First-principles data

CoB [Pnma] was studied in AM05, where its spin moment of Co equals 0.00 μB.

Within PBE0, Magnéli phase V5O9 [P-1] is found to have a spin moment of V of 1.53 μB.

Within SCAN, CsSCN [Pnma] is found to have a longitudinal speed of sound of 2.65 km/s, a transverse speed of sound of 1.30 km/s and a Debye temperature of 142 K. Measurements on it find a Debye temperature of 132 K (from elastic constants, from room-temperature ultrasonic elastic constants).

Within BEEF-vdW, Pb4(BO3)2(SO4) [P21/c] is found to have a formation energy of -1.68 eV/atom.

Within GGA-PBE, NaSc(SeO3)2 [Pnma] is found to have a lattice constant a of 13.023 Å, a lattice constant b of 5.564 Å and a lattice constant c of 8.333 Å. Experiment gives NaSc(SeO3)2 (Pnma) a = 12.807, b = 5.465, c = 8.141 Å (298 K, diffraction, on the paper's own axes).

Fe2VSn [Fm-3m] was studied in rev-vdW-DF2 (remark: in its own antiferromagnetic order), where its net magnetic moment equals 0.00 μB/atom.

Bi4GeTe7 [P-3m1] was studied in MS2, where its theoretical band gap equals 0.50 eV. In experiments on Bi4GeTe7 (P-3m1), the band gap is 0.21 eV (electrical resistivity).

Within optB88-vdW, Rb2AgVS4 [Fddd] is found to have a volume of 27.8 Å³/atom. Measurements on it find a volume of 28.16 Å³/atom (diffraction).